Calculated properties

| compound | symmetry | theory | volume [Å³/atom] | observed |
|---|---|---|---|---|
| MnF3 | P3121, No. 152 | r2SCAN+U | 12.8 | MnF3 (C2/c): volume 12.55 Å³/atom (diffraction) |
| YAgSn2Se4 | Cmmm, No. 65 | r2SCAN+rVV10 | 25.3 | - |
| KCu3O2 | P-3m1 | DFT (r2SCAN) | 18.2 | - |
| LiCu | P4/nmm, No. 129 | DFT (r2SCAN) | 13.1 | - |
| Gd2Pd2Pb | P4/mbm | DFT-PBE | 23.4 | volume 22.54 Å³/atom (diffraction) |
| KPbFe2O3F3 | Pmc21, No. 26 | r2SCAN+U | 12.8 | - |
| Rb2CuAuCl6 | C2/m, No. 12 | HSEsol | 29.2 | - |
| CuScP2Se6 | P31c | DFT (r2SCAN) | 25.3 | - |
| MnFe2TcO6 | Pc, No. 7 | r2SCAN+U | 10.7 | - |
| RbFe2F6 | Pnma, No. 62 | r2SCAN+U | 14.7 | volume 14.78 Å³/atom (296 K, diffraction) |
| Rb3WN3 | C2/m, No. 12 | DFT-PBE | 23.5 | - |
| CoFeO(AsO4) | C2/c, No. 15 | hybrid DFT (HSE06) | 11.8 | - |
| NiOsO4 | Cmmm | DFT (r2SCAN) | 10.2 | - |
| Th2ReOs3 | Amm2 | DFT (r2SCAN) | 19.2 | - |
| BaLaCoO4 | I4mm, No. 107 | DFT (r2SCAN) | 13.5 | - |
| Y2O2Se | P-3m1, No. 164 | DFT-PBE | 17.5 | - |
| Ruddlesden-Popper Sr2TiO4 | I4/mmm | r2SCAN+U | 13.6 | volume 13.58 Å³/atom (diffraction) |
| BaZnSbF | P4/nmm, No. 129 | r2SCAN+rVV10 | 23.7 | volume 24.08 Å³/atom (293 K, diffraction) |
| Li2BaSi2 | I4/mmm, No. 139 | DFT (r2SCAN) | 22.4 | - |
| MgCo2Cl6 | Pnnm, No. 58 | r2SCAN+U+rVV10 | 20.4 | - |
| TaON | Pmn21, No. 31 | DFT (r2SCAN) | 11.8 | TaON (P21/c): volume 10.66 Å³/atom (diffraction) |
| CsPuCl6 | Pmmn | DFT (r2SCAN) | 36.2 | - |
| RbZrSbO5 | Pnma, No. 62 | DFT (r2SCAN) | 15.8 | - |
| SrPt2Ge2 | P4/nmm, No. 129 | DFT (r2SCAN) | 19.7 | - |